Compound, Space group, System, Method, Remark, Result, experiment
GeSc2Se2Te2, "I-4m2, #119", -, PET-OMat-S (machine-learned potential), -, volume 26.9 Å³ per atom, -
WMoReS6, -, "sheet, uniaxially strained in-plane by +2.4%, normal to a shortest lattice vector", r²SCAN, -, work function 4.49 eV, -
TeMoO6, "P4/mmm, #123", under an applied pressure of 7.5 GPa, r²SCAN, -, computed band gap 0.15 eV, -
GeSe2, "Ibam, #72", at the lattice parameters of SiSe2, r²SCAN+rVV10, -, electron effective mass 0.44 electron masses, -
Co3NiGeSi3, R3, -, MACE-MPA-0 (machine-learned potential), -, shear modulus (Hill average) 97.85 GPa; Young's modulus (Hill average) 255.3 GPa; elastic constant C11 355.2 GPa; elastic constant C12 152.4 GPa; elastic constant C13 146.3 GPa; elastic constant C33 361.0 GPa, -
MnZn3, "Cmmm, #65", at the lattice parameters of MnCu3, GGA-PBE, -, density of states within about 0.2 eV of the Fermi level 0.598 states/eV per atom; mean Fermi velocity 3.548 10⁵ m/s; spin polarisation near the Fermi level -9.58 %; largest spin moment on one atom 2.045 μB, "unstrained MnZn3 (α): ordered moment 2.5 μB (for Mn, neutron diffraction)"
HgPb2Sn, "Cm, #8", under an applied pressure of 3 GPa, LDA (VWN), -, density of states at the Fermi level 0.478 states/eV per atom; mean Fermi velocity 10.73 10⁵ m/s, -
SiSI2, "C2/m, #12", at the lattice parameters of SiSeI2, rev-vdW-DF2, -, mean distance to the nearest neighbour 2.431 Å; mean distance from the S site to its first shell of neighbours 2.073 Å, -
ZrTi7N4, Amm2, -2% uniaxial strain along [001], GGA-PBE, -, computed band gap 0.00 eV, -
ordered MgS0.5Se0.5, "R-3m, #166", ε_biax = -1.2% in the (11-20) plane, PET-OMat-S (machine-learned potential), -, "energy relative to the unstrained cell 2.589 meV/atom; mean in-plane stress, positive in tension -1.805 GPa", -
InGaAlSb3, "P3m1, #156", under uniaxial strain of +2.25% in the [1-100] direction, GGA-PBE, -, "energy relative to the unstrained cell 3.082 meV/atom; uniaxial stress, positive in tension 1.410 GPa", -
BaHgFeAs2, F222, -, GGA-PBEsol, doubtful: it includes the strain energy of another functional's geometry, formation energy -0.31 eV per atom, -
ordered Sr0.5Ba0.5NbO3, "P4/mmm, #123", -, MACE-MPA-0 (machine-learned potential), -, lowest optical phonon at the zone centre (negative if imaginary) 40.38 cm⁻¹, -
vacancy-ordered double perovskite Cs2TeBr6, Fm-3m, -, DFT-LDA, -, computed band gap 1.86 eV, "optical gap 1.9 eV (powder, absorption edge)"
SrMgCl4, "R-3m, #166", -, LDA (VWN), -, computed band gap 3.46 eV, -
rocksalt RbH, "Fm-3m, #225", ε_biax = -3% in the (001) plane, GGA-PBEsol, -, computed smallest direct gap 2.629 eV, "unstrained RbH (Fm-3m): band gap 4.91 eV (powder, optical transmission)"
2H-MoTe2, "P63/mmc, #194", under uniaxial strain of +1.2% in the [1-100] direction, rVV10, -, mean transverse strain -0.281 %, -
ordered Sn0.5Si0.5O2, "P21212, #18", -, HSE06@PBE, -, computed band gap 4.35 eV, -
w-BN, P63mc, -2.4% uniaxial strain along [1-100], PET-OMAD-S (machine-learned potential), -, "energy relative to the unstrained cell 9.394 meV/atom; uniaxial stress, positive in tension -21.61 GPa", -
ReTe2, P-3m1, -, GGA-PBE, doubtful: it includes the strain energy of another functional's geometry, energy relative to the R3m structure 91.16 meV/atom, -
GeZnO2, Pmc21, -, GGA-PBEsol, -, static dielectric constant 10.1, -
CaCd2Sb2, "P-3m1, #164", -, r²SCAN, -, computed smallest direct gap 0.588 eV, -
In2BAlN4, "Pm, #6", -, DFT-LDA, -, electron effective mass 0.16 electron masses, -
hexagonal Ni2In, P63/mmc, -, r²SCAN, -, volume 13.6 Å³ per atom, volume 13.56 Å³/atom (diffraction)